Computed values

Calculations on LiAuTaBr6 [R3] with LDA yield a density of states N(E) averaged over approximately E_F ± 0.2 eV of 0.621 states/eV per atom.

Calculations on NaVO2 [C2/m] (-1% biaxial strain in the (001) plane) with SevenNet-0 (machine-learned potential) yield a cell volume per atom of 11.0 Å3/atom.

Calculations on Hf2Ta3C5 [R-3m] (-1% uniaxial strain along [1-100]) with PBEsol yield a unit-cell parameter a of 3.165 Å, a cell parameter along the c axis of 39.17 Å, a density of 13.99 g/cc, a mean nearest-neighbour (NN) spacing of 2.234 Å, a shortest center-to-vertex distance in the C coordination polyhedron of 2.218 Å and a longest C bond length in the first coordination shell of 2.298 Å.

When LaTe2 (P4/nmm) is measured, the volume is 31.74 Å³/atom (diffraction). Calculations on lanthanum ditelluride [Pa-3] with r2SCAN+D3(BJ) yield a cell volume per atom of 38.8 Å3/atom.

With PBE, we obtain for LuAuGe [P63mc] (-1% uniaxial strain along [0001]) (remark: doubtful) a density of states N(E) averaged over approximately E_F ± 0.2 eV of 0.152 states/eV per atom.

Calculations on an isolated sheet of Ge2WCrTe6 (+4.8% biaxial strain in its plane) with PBEsol (remark: doubtful) yield a density of states N(E) averaged over approximately E_F ± 0.2 eV of 0.399 states/eV per atom and a strain-induced change in total energy of 11.08 meV atom⁻¹.

With PBE0@PBE, we obtain for BaSrCd4As4 [P-3m1] a computed E_g of 1.40 eV.

Calculations on Cd3ZnO4 [C2/m] with PBE+D3(BJ) (remark: doubtful: it includes the strain energy of another functional's geometry) yield a formation energy of -1.11 eV atom⁻¹.